DFT results

Formula, Symmetry, System, Theory, Remark, net magnetic moment μ [Bohr magnetons per atom], experiment
NpTe2, "P4/nmm, No. 129", -, PBEsol, -, 1.32, -
L12 Fe3Ge, -, -, r2SCAN, -, 1.97, "saturation moment per atom = 1.65 μB (cubic L1_2 (ε1), 0 K)"
SnIn3Au3Co, "Pmm2, No. 25", spins antiparallel between neighbouring (001) planes, PBEsol, -, 0.00, -
CeZrSbO6, P312, -, PBEsol+SOC, -, 0.09, -
Ni7Rh3, "C2/m, No. 12", +1% equibiaxial strain in (100), PBEsol, doubtful, 0.63, -
Mn2AlB2 MAB phase, Cmmm, -1.2% biaxial strain in the (100) plane, optPBE-vdW, -, 0.10, -
Cu3V, "P63/mmc, No. 194", -, SOGGA11, not the ground state, 0.42, -
RuKCs2C6N6, "Fm-3m, No. 225", -, AM05, -, 0.06, -
Al2Co5Mo, "R-3m, No. 166", -, r2SCAN+rVV10, doubtful, 1.02, -
CdNi2Pd, "P4/mmm, No. 123", -, PBEsol, -, 0.25, -
PbFeCu, "P4/nmm, No. 129", -, r2SCAN, -, 0.91, -
TiAl3-type Pt3V, -, -2% [001] uniaxial strain, TM, -, 0.16, "unstrained Pt3V (I4/mmm): saturation moment per atom = 0.025 μB (4.2 K, high-field magnetization to 150 kOe)"
Ni6CoZr, "P4/mmm, No. 123", -, AM05, -, 0.44, -
MnBiF6, "R-3, No. 148", -, LDA, -, 0.50, -
Au3Pt5Co2Fe2, "Cm, No. 8", -, HSE06, -, 1.15, -
Mn2SnSeS2, "C2/m, No. 12", lattice fixed to that of SnPt2SeS2, HSE06, -, 1.50, -